rVV10 run on BaBi2S4 in R-3m finished: theoretical electronic band gap = 0.77 eV
HSE06 hybrid DFT run on L10 PdAg, periodic 1/1 multilayer finished: theoretical electronic band gap = 0.00 eV
HSE06 hybrid DFT run on MgPb2SSe2 in Imm2 finished: theoretical electronic band gap = 0.99 eV
GW (G₀W₀@r²SCAN) run on ZnGeO3 in C2/c finished: theoretical electronic band gap = 4.38 eV
r2SCAN meta-GGA run on ordered Ta0.5Nb0.5W in Pm, in the unit cell of TaW2Mo finished: theoretical electronic band gap = 0.00 eV
DFT (PBEsol) run on ZnCoSr2O2Se2 in P3m1, -1.5% uniaxial deformation along [11-20] (remark: not the ground state) finished: theoretical electronic band gap = 0.00 eV
HSE06 hybrid DFT run on GeSc2Te4 in R-3m finished: theoretical electronic band gap = 1.22 eV
HISS run on NbBe2 in P6/mmm finished: theoretical electronic band gap = 0.00 eV; vs measured: NbBe2 (cubic, Fd-3m): band gap = 0 eV (a metal, no gap)
mBEEF run on Ta3AsP2 in P-6m2 finished: theoretical electronic band gap = 0.00 eV
DD-PBE0+SOC run on ordered In0.2Ga0.8As in R3m finished: theoretical electronic band gap = 0.27 eV; vs measured: In0.2Ga0.8As (alloy, F-43m): band gap = 1.13 eV (film, 300 K, direct, epitaxial single crystal on (100) GaAs, n = 1e17 to 1e18 cm-3, electroreflectance)
HSE06+D3(BJ) run on hexagonal mercury monoxide, biaxial ε∥ = +3%, (11-20) plane finished: theoretical electronic band gap = 2.80 eV; vs measured: unstrained HgO (Pnma): band gap = 2.15 eV (300 K)
PBE0 run on AcBr2I in Cmcm, +2% uniaxial deformation along [010] finished: theoretical electronic band gap = 4.48 eV
HSE06 hybrid DFT run on WC-type niobium(III) nitride in P-6m2, under +3% shear between [11-20] and [1-100] finished: theoretical electronic band gap = 0.00 eV; vs measured: unstrained NbN (δ, cubic, Fm-3m): band gap = 0 eV (a metal, no gap)
HSE06 hybrid DFT run on Ni2Ga2Al in P-3m1, +1% biaxial strain in the (0001) plane, other dimensions held finished: theoretical electronic band gap = 0.00 eV
DFT-LDA run on SrBaAg2Sb2 in P-4m2 finished: theoretical electronic band gap = 0.54 eV
HSE06 hybrid DFT run on Sr2OI2 in Ibam finished: theoretical electronic band gap = 4.34 eV
HSE06 hybrid DFT run on W2GaCuO8 in C2/c finished: theoretical electronic band gap = 2.12 eV
HSE06 hybrid DFT run on B4N2PAs in R3m, +0.8% uniaxial deformation along [11-20] finished: theoretical electronic band gap = 0.61 eV
DFT (PBEsol) run on In3Al5P6Bi2 in R3m finished: theoretical electronic band gap = 0.00 eV
QSGW run on BaSiN2 in I-42d finished: theoretical electronic band gap = 4.00 eV; vs measured: BaSiN2 (Cmce): band gap = 4.1 eV (powder, diffuse reflectance)
mTASK run on Li2TiSe3 in Imm2 finished: theoretical electronic band gap = 2.46 eV
HSE06 hybrid DFT run on AlPdNb in P6_3/mmc, in the unit cell of NbPdGa finished: theoretical electronic band gap = 0.00 eV
HSE06 hybrid DFT run on Cd6SeTe5 in P3m1 finished: theoretical electronic band gap = 1.27 eV
HSE06 hybrid DFT run on ordered Mg0.5Cd0.5Se in Cm finished: theoretical electronic band gap = 2.49 eV
HSE06 hybrid DFT run on Ti2Ni2InBi in I-42d finished: theoretical electronic band gap = 0.53 eV
HSE06 hybrid DFT run on Na (elemental sodium) in Im-3m finished: theoretical electronic band gap = 0.00 eV; vs measured: band gap = 0 eV (bcc, a metal, no gap)
DD-r²SCANH run on In3AlCa2O8 in Pm finished: theoretical electronic band gap = 5.24 eV
rev-vdW-DF2 run on PdRb2F5 in P4/mmm, biaxial ε∥ = -2.4%, (100) plane finished: theoretical electronic band gap = 0.00 eV
DFT (PBEsol) run on ZnVN2 in R-3m, on the lattice of MgVN2 finished: theoretical electronic band gap = 0.00 eV
HSE12 run on Al3In2IrSc3 in P-62m finished: theoretical electronic band gap = 0.00 eV
HSE06 hybrid DFT run on GaRhS in Pmn2_1, +1% uniaxial deformation along [010] finished: theoretical electronic band gap = 0.85 eV
HSE06 hybrid DFT run on Fe4Y2Si3Ge in Amm2, biaxially strained by +2.4% in the (001) plane, cell otherwise fixed finished: theoretical electronic band gap = 0.00 eV